r2SCAN meta-GGA gives Pd13B2 in P-1 a volume of 14.1 Å³ per atom.

r2SCAN meta-GGA predicts that Ru3La4 in C2/m has a volume of 24.7 Å³ per atom.

r²SCAN+rVV10 predicts that Pb3CaSe4 in Cmmm has a volume of 28.3 Å³ per atom.

HSEsol gives chalcopyrite AlCuTe2 a volume of 26.8 Å³ per atom.

r²SCAN+rVV10 predicts that LiSbTe2 in R-3m has a volume of 28.1 Å³ per atom.

r2SCAN meta-GGA gives PtAg2F6 in P-31m a volume of 14.7 Å³ per atom.

r2SCAN meta-GGA gives SrGe2O5 in Pbam a volume of 11.6 Å³ per atom.

r2SCAN meta-GGA predicts that CuAsSe in Pmn2_1 has a volume of 18.9 Å³ per atom. When CuAsSe (Pbcn) is measured, the volume is 21.29 Å³/atom (diffraction).

r2SCAN meta-GGA gives V2WMo in Fm-3m a volume of 14.3 Å³ per atom.

r2SCAN meta-GGA predicts that MoLuO4 in C2/c has a volume of 11.8 Å³ per atom.

r²SCAN+rVV10 gives rhombohedral Bi2Te3 in R-3m a volume of 35.0 Å³ per atom. In the lab, it shows a volume of 33.95 Å³/atom (diffraction).

r2SCAN meta-GGA gives CrAu4 in I4/m a volume of 17.1 Å³ per atom.

DFT (PBEsol) predicts that BeRh in Pm-3m has a volume of 10.4 Å³ per atom.

HSE06 hybrid DFT predicts that beta-Mo2ZrO8 has a volume of 13.1 Å³ per atom. Measurements on Mo2ZrO8 (C2/c) find a volume of 13.00 Å³/atom (diffraction).

r2SCAN meta-GGA gives Ni3PdSi4 in Pm a volume of 12.7 Å³ per atom.

r²SCAN+U gives Cu7Mn11O24 in P1 a volume of 10.4 Å³ per atom.